Task: estimate the DFT (LDA) result for hexagonal tantalum diboride.
Answer: ρ0λ within the basal plane 5.796 10⁻¹⁶ Ω m² and ρλ along the c-axis 5.644 10⁻¹⁶ Ω m²

Task: estimate the DFT (PBEsol) result for epsilon-zirconium dihydride (at 8 GPa).
Answer: ρph(300 K) in the ab plane 10.42 μΩ-cm, c-axis electron-phonon resistivity at room temperature 10.01 μΩ-cm, electron-phonon coupling constant λ 0.170 and electron MFP at room temperature 20.01 nm

Task: estimate the DFT (PBEsol) result for cubic gallium(III) arsenide.
Answer: hole effective mass (harmonic mean over directions) 0.066 m0, VRH shear modulus G 43.26 GPa, Hill Young's modulus EH 107.5 GPa, C11 109.8 GPa and C12 49.62 GPa
In experiments on it, the hole mass is 0.5 m_e (averaged), the shear modulus is 47 GPa (polycrystal, 298 K), the Young's modulus is 117 GPa, the C11 is 118.8 GPa (single crystal, 300 K) and the C12 is 53.8 GPa (cubic, single crystal).

Q: What does DFT (PBEsol) give for hexagonal magnesium diboride (MgB₂) in P6/mmm, No. 191 (on the lattice of LuB2)?
A: The average nearest-neighbour interatomic distance is 2.106 Å and the average distance from the Mg site to its 12 nearest neighbors is 2.605 Å.

Task: estimate the PET-OMAD-S (machine-learned potential) result for Heusler AlPd₂Hf (at 16 GPa).
Answer: mean atomic volume 15 Å^3/atom

Q: What does DFT (r2SCAN) give for rocksalt titanium mononitride in Fm3̄m, No. 225?
A: The electronic DOS in a window of about ±0.4 eV centered on the Fermi energy is 0.400 states/eV per atom.

Task: estimate the PET-MAD-S 1.6 (machine-learned potential) result for tetragonal Mo₂Ti in I4/mmm, No. 139 (remark: without LO-TO splitting).
Answer: top zone-centre optical mode 262 1/cm

Task: estimate the WC result for Rb in Im-3m.
Answer: bulk modulus 7 GPa
Experiment gives it a bulk modulus of 2.6 GPa (cubic, 298 K).

Q: What does PET-OMat-S (machine-learned potential) give for cubic sodium hexafluoroantimonate(V) (NaSbF₆) in Fm3̄m, No. 225 (+1.5% uniaxial strain along [111])?
A: The mean atomic volume is 19 Å^3/atom.
When unstrained NaSbF6 (Fm-3m) is measured, the volume is 17.13 Å³/atom (diffraction).

Q: What does GFN1-xTB (tight binding) give for rocksalt lead(II) selenide in Fm3̄m, No. 225 (+4.5% uniaxial strain along [001], other dimensions held)?
A: The strain energy is 40.47 meV per atom and the σ (uniaxial, tension positive) is 10.13 GPa.

Task: estimate the DFT (r2SCAN) result for D022 TiAl3 in I4/mmm (+1.6% uniaxial strain along [001], other dimensions held).
Answer: ρ0λ within the basal plane 13.98 10⁻¹⁶ Ω m², ρλ along the c-axis 15.71 10⁻¹⁶ Ω m², strain energy 2.973 meV per atom and σ (uniaxial, tension positive) 3.696 GPa

Task: estimate the HSE06@PBE result for trigonal Zn₂HgS₃ in P3m1, No. 156.
Answer: theoretical VBM–CBM gap 1.7 eV